Calculated properties

Q: What does HSE06 hybrid DFT give for orthorhombic Rb4SeS5 (space group Pmc21)?
A: The calculated band gap is 2.2 eV.

Q: What does r2SCAN+rVV10 give for the (10-14) surface of KLuO2 (space group R-3m)?
A: The semi-local DFT ionization potential (IP) is 4.07 eV and the E_vac − E_CBM (semilocal DFT) is -0.11 eV.

Task: estimate the r2SCAN+rVV10 result for a (10-12) slab of hexagonal WB2S4 (space group P-6m2) (remark: may be polar).
Answer: surface energy γ 1.3 J/m2

Q: What does r2SCANh give for triclinic La16Ir15AsO48 (space group P1)?
A: The net magnetization is 0.0 μ_B/atom.

Q: What does r2SCAN meta-GGA give for tetragonal FeCo2 (space group P4/mmm)?
A: The site magnetic moment (max.) is 3.02 μB, the saturation magnetic polarisation Js is 2.29 T, the absolute spin polarisation at the Fermi level is 63 % and the energy gain of the FM state over the most stable alternative spin configuration is 278 meV per magnetic atom.

Q: What does r2SCAN+rVV10 give for tetragonal NdTe2 (space group P4/nmm)?
A: The average volume per atom is 31 Å^3/atom.
In the lab, it shows a volume of 29.30 Å³/atom (diffraction).

Task: estimate the r2SCAN meta-GGA result for rhombohedral CoRuPd (space group R-3m).
Answer: mass density 11.21 g/cm3, energy above the lowest-energy combination of other phases 193 meV per atom, atomisation energy per atom 4.86 eV atom⁻¹ and DOS at the Fermi level 1.11 per eV per atom

Task: estimate the DFT (PBEsol) result for hexagonal Tc3C (space group P-6m2).
Answer: shear elastic modulus 194 GPa and Young's modulus of elasticity 493 GPa

Q: What does r2SCAN+rVV10 give for a neutral missing Ag atom (VAg) in tetragonal Na4Ag2MnCl8 (space group P4/nmm) (silver-rich environment)?
A: The defect formation enthalpy ΔHf is 0.6 eV.

Q: What does r2SCAN meta-GGA give for a dilute Cu impurity in orthorhombic ScTaW2C4 (space group Pnnm)?
A: The dilute heat of solution of Cu is 3.63 eV, the dissolution energy of copper at saturation is 3.63 eV, the change in supercell volume due to one Cu atom is 9.3 Å3 and the solution enthalpy difference (at saturation minus from the element) is 0.00 eV.

Task: estimate the r2SCAN meta-GGA result for cubic NaBiTe2 (space group Fd-3m).
Answer: net magnetization 0.0 μ_B/atom

Task: estimate the r2SCAN meta-GGA result for orthorhombic Cs2ZnTe2 (space group Ibam).
Answer: net magnetization 0.0 μ_B/atom

Q: What does r2SCAN meta-GGA give for orthorhombic Ca3HfZn10 (space group Immm)?
A: The formation enthalpy is -0.2 eV atom⁻¹.

Q: What does HSE06 hybrid DFT give for orthorhombic Al4Sb2Te3 (space group Imm2)?
A: The calculated band gap is 1.6 eV.

Task: estimate the r2SCAN+U result for monoclinic Al7TiMo8O24 (space group Pm).
Answer: bulk modulus K 124 GPa

Task: estimate the HSE06 hybrid DFT result for orthorhombic RuSO4 (space group Cmcm).
Answer: average volume per atom 11 Å^3/atom

Q: What does r2SCAN meta-GGA give for the (011) surface of Ca4ScGa3O10 (space group P21/c)?
A: The surface energy γ is 1.3 J/m2.

Q: What does r2SCAN+rVV10 give for Sn3Se4 (space group R-3m)?
A: The formation enthalpy is -0.4 eV atom⁻¹.

Q: What does r2SCAN meta-GGA give for monoclinic Mn2FeCoAl4 (space group C2/m)?
A: The formation enthalpy is -0.3 eV atom⁻¹.

Q: What does r2SCAN meta-GGA give for orthorhombic LuNiIn2 (space group Cmcm)?
A: The net magnetization is 0.0 μ_B/atom.

Task: estimate the r2SCAN meta-GGA result for tetragonal ScHfN2 (space group P4/nmm).
Answer: shear elastic modulus 177 GPa and Young's modulus of elasticity 429 GPa

Q: What does r2SCAN meta-GGA give for Gd2W3O12 (space group Pbcn)?
A: The mass density is 4.73 g/cm3, the energy above the lowest-energy combination of other phases is 32 meV per atom and the atomisation energy per atom is 6.69 eV atom⁻¹.
Experiment gives Gd2W3O12 (C2/c) a density of 7470 kg/m³.

Task: estimate the a learned potential, on slabs that it relaxed and DFT didn't result for KSrMg2Sn2 (space group P4/nmm).
Answer: average surface energy of the equilibrium crystal shape from slabs relaxed with a machine-learned potential rather than DFT 0.37 J/m2, surface area share of the dominant form in the equilibrium morphology (slabs relaxed by ML potential, not DFT) 63 %, equilibrium morphology flatness from MLFF-optimised slabs without DFT re-optimisation 3.4, equilibrium crystal shape (ECS) elongation from MLFF-relaxed slabs without DFT relaxation 1 and Wulff shape sphericity (MLIP-relaxed slabs, no DFT relaxation) 0.73

Q: What does HSE06+D3 give for tetragonal BaZrSb2 (space group I-42d)?
A: The average volume per atom is 35 Å^3/atom.